First-principles data

GaAlSe3 (Cm, monoclinic); MACE-MPA-0 (machine-learned potential); ΔH_f -0.63 eV per atom
SiO2 (Cmcm); DFT (LDA); ΔH_f -3.13 eV per atom; vs measured: SiO2 (low quartz (α-quartz), P3121): formation enthalpy = -3.147 eV/atom (298 K)
Y4Sb2Te3 (P-43m, cubic); DFT (PBE); ΔH_f -0.77 eV per atom
Pb2TiHfO6 (Amm2, orthorhombic); DFT (r2SCAN) (remark: doubtful: it includes the strain energy of another functional's geometry); ΔH_f -2.73 eV per atom
Ta2Nb4Se15 (Cm, monoclinic); rSCAN (remark: doubtful: it includes the strain energy of another functional's geometry); ΔH_f -0.60 eV per atom
CuNiSeTe (Pmm2, orthorhombic); rev-vdW-DF2; ΔH_f -0.11 eV per atom
ordered CdS0.375Se0.625 (P2/m, monoclinic); PET-OMAD-S (machine-learned potential); ΔH_f -0.49 eV per atom
LiPtGa2 (Fm-3m, cubic); DFT (r2SCAN); ΔH_f -0.66 eV per atom
VMo3Se8 (Imm2, orthorhombic); DFT (LDA) (remark: doubtful: it includes the strain energy of another functional's geometry); ΔH_f -0.71 eV per atom
SrHgPI (Pmm2); PW91; ΔH_f -0.88 eV per atom
Hf3AlC2 MAX phase; r2SCAN+SOC; ΔH_f -0.94 eV per atom
Sc2BiO4I (P4/mmm, tetragonal); MACE-MPA-0 (machine-learned potential); ΔH_f -2.46 eV per atom
ordered Zr0.5Ti0.5N (R-3m, rhombohedral); DFT (r2SCAN) (remark: doubtful: it includes the strain energy of another functional's geometry); ΔH_f -1.92 eV per atom
CaHfSb2S2 (P4mm); DFT (PBE); ΔH_f -0.96 eV per atom
SiSe2 (P6222); SevenNet-l3i5 (machine-learned potential); ΔH_f -0.19 eV per atom; vs measured: SiSe2 (Ibam): formation enthalpy = -180 kJ/mol (298 K, thermochemical tables)
SrFeB3O7 (Cmme, orthorhombic); PBE+U; ΔH_f -2.77 eV per atom